{"compound": "BaSrLaBiO6", "space_group": "P-1", "method": "G0W0 with spin-orbit coupling", "calculated electronic band gap [eV]": 3.96}
{"compound": "Na2HfSi2O7", "space_group": "P-1", "method": "DFT-r2SCAN", "calculated electronic band gap [eV]": 5.40}
{"compound": "CuAu-ordered InAgS2", "method": "DFT-HSE06", "calculated electronic band gap [eV]": 1.33, "experiment": "InAgS2 (tetragonal chalcopyrite-type): band gap 1.87 eV"}
{"compound": "Cs2RbAg3P2", "space_group": "R-3m", "method": "DFT-HSE06", "calculated electronic band gap [eV]": 2.10}
{"compound": "ordered Mg0.25Zn0.75O", "space_group": "Pmn21, orthorhombic", "method": "DFT-HSE06", "calculated electronic band gap [eV]": 3.19, "experiment": "Mg0.25Zn0.75O (alloy, wurtzite, P63mc): band gap 3.8 eV (film, 300 K, optical absorption)"}
{"compound": "Hg2CdS3", "space_group": "Cc", "method": "DFT-HSE06", "calculated electronic band gap [eV]": 0.92}
{"compound": "Ag5La4Ba", "space_group": "P4/mmm, tetragonal", "method": "DFT-r2SCAN", "calculated electronic band gap [eV]": 0.00}
{"compound": "VSnO4", "space_group": "I41md, tetragonal", "method": "DFT-HSE06", "calculated electronic band gap [eV]": 2.74}
{"compound": "Mg4TeSe2S", "space_group": "Pmn21, orthorhombic", "method": "DFT-HSE06", "calculated electronic band gap [eV]": 3.62}
{"compound": "ZnLuPO", "space_group": "R-3m, rhombohedral", "method": "DFT-HSE06", "calculated electronic band gap [eV]": 1.80}
{"compound": "Al2TeSe2", "space_group": "Cc, monoclinic", "method": "DFT-HSE06", "calculated electronic band gap [eV]": 1.78}
{"compound": "chalcopyrite AlAgS2", "method": "B3LYP", "calculated electronic band gap [eV]": 3.36, "experiment": "band gap 3.13 eV (chalcopyrite)"}